Simulation summary

MnSmB2 (space group Pnma, orthorhombic), compare: mixture | DFT-LDA (remark: 4f levels left out) | volume in the local-density approximation 11.43 Å³/atom | LDA formation energy -0.371 eV atom⁻¹
TlSc3B (space group Pm-3m, cubic), compare: mixture | DFT-LDA | volume in the local-density approximation 19.20 Å³/atom | LDA formation energy -0.403 eV atom⁻¹ [expt.: volume 18.47 Å³/atom (diffraction)]
Be22Mo (space group Fd-3m, cubic), compare: mixture | DFT-LDA | volume in the local-density approximation 8.03 Å³/atom | LDA formation energy -0.042 eV atom⁻¹
Ni4KSb2 (space group R-3m, rhombohedral), compare: mixture | DFT-LDA | volume in the local-density approximation 17.94 Å³/atom | LDA formation energy -0.261 eV atom⁻¹
germanium(II) fluoride (space group P212121, orthorhombic), compare: mixture | DFT-LDA | volume in the local-density approximation 14.24 Å³/atom | LDA formation energy -2.233 eV atom⁻¹ [expt.: volume 16.73 Å³/atom (diffraction), formation enthalpy -157.35 kcal/mol, or -2.2745 eV/atom (298 K)]
LaZnSb (space group P4/nmm), compare: mixture | DFT-LDA | volume in the local-density approximation 24.39 Å³/atom | LDA formation energy -0.621 eV atom⁻¹
half-Heusler PtScSb, compare: mixture | DFT-LDA | volume in the local-density approximation 20.44 Å³/atom | LDA formation energy -1.222 eV atom⁻¹
CrCs3O4F (space group I4/mcm, tetragonal), compare: mixture | DFT-LDA | volume in the local-density approximation 19.73 Å³/atom | LDA formation energy -2.422 eV atom⁻¹